Simulation summary

MS2 predicts that NaLiSc₂Hf₄O₁₂ [Pm] (remark: doubtful: it includes the strain energy of another functional's geometry) has a formation energy of -3.3 eV per atom.

r²SCAN gives Ba₂SnTiO₆ [P4/mmm] (remark: doubtful: it includes the strain energy of another functional's geometry) a formation energy of -2.9 eV per atom.

r²SCAN gives PbGe2C3 [P3m1] a formation energy of 0.8 eV per atom.

revPBE gives Li₄Cl₃Br [Cmmm] a formation energy of -1.7 eV per atom.

GGA-PBEsol gives Tl2SnPbI6 [P4/m] a formation energy of -0.7 eV per atom.

PBE+D3(BJ) gives TiZr₃SSe₇ [P3m1] a formation energy of -1.3 eV per atom.

GGA-PBE gives Na₃ScF₂I₄ [I4/mmm] a formation energy of -1.9 eV per atom.

LDA predicts that Ni₂Ag₃Cu₁₁ [P3m1] has a formation energy of 0.1 eV per atom.

r²SCAN predicts that PbSiC2 [P63mc] (remark: doubtful: it includes the strain energy of another functional's geometry) has a formation energy of 0.8 eV per atom.

SevenNet-l3i5 (machine-learned potential) gives Nb₂CN [Pmmm] (atomic ordering with Pmmm symmetry) a formation energy of -0.7 eV per atom.

LDA predicts that PtIr₃GeSi₃ [Pm] has a formation energy of -0.7 eV per atom.

r²SCAN gives TaVS₅ [I4mm] (remark: doubtful: it includes the strain energy of another functional's geometry) a formation energy of -0.5 eV per atom.

LDA predicts that CdHgI₄ [P4̄m2] has a formation energy of -0.8 eV per atom.

GGA-PBE predicts that δ′-NbN [P63/mmc] (started as NiAs type) has a formation energy of -1.0 eV per atom. Experiment gives NbN (phase not stated) a formation enthalpy of -56.2 kcal/mol (298 K).

LAK predicts that HfTi₂MoSi₄ [Pmmm] (remark: doubtful: it includes the strain energy of another functional's geometry) has a formation energy of -0.3 eV per atom.

PET-OMAD-S (machine-learned potential) gives nevskite (BiSe) [P3̄m1] (remark: doubtful: it includes the strain energy of another functional's geometry) a formation energy of -0.3 eV per atom. As measured, BiSe (P-3m1) has a formation enthalpy of -46.1 kJ/mol, or -0.2389 eV/atom (298.15 K).

MACE-MPA-0 (machine-learned potential) gives Mn₂CoCuSb₂ [P4̄m2] a formation energy of -0.1 eV per atom.

LDA gives Ba₃ZrTi₂O₉ [Pmm2] (remark: doubtful: it includes the strain energy of another functional's geometry) a formation energy of -3.5 eV per atom.

PBE+U gives BiMnSnO5 [C2/m] a formation energy of -1.5 eV per atom.

GGA-PBEsol gives Sc₂FeBiO₆ [R3] a formation energy of -2.4 eV per atom.

GGA-PBE gives In₂Ga₂P₃Sb [Cmm2] (atomic ordering with Imm2 symmetry) (remark: doubtful: it includes the strain energy of another functional's geometry) a formation energy of -0.2 eV per atom.

optB88-vdW gives Si₅C₄Ge [Imm2] (remark: doubtful: it includes the strain energy of another functional's geometry) a formation energy of 0.0 eV per atom.

GGA-PBEsol predicts that alpha-WO₃ [P4/ncc] (remark: doubtful: it includes the strain energy of another functional's geometry) has a formation energy of -2.2 eV per atom. When WO3 (P21/c) is measured, the formation enthalpy is -842.9 kJ/mol.

LDA predicts that CaGeF₄ [P4/nmm] (remark: doubtful: it includes the strain energy of another functional's geometry) has a formation energy of -3.1 eV per atom.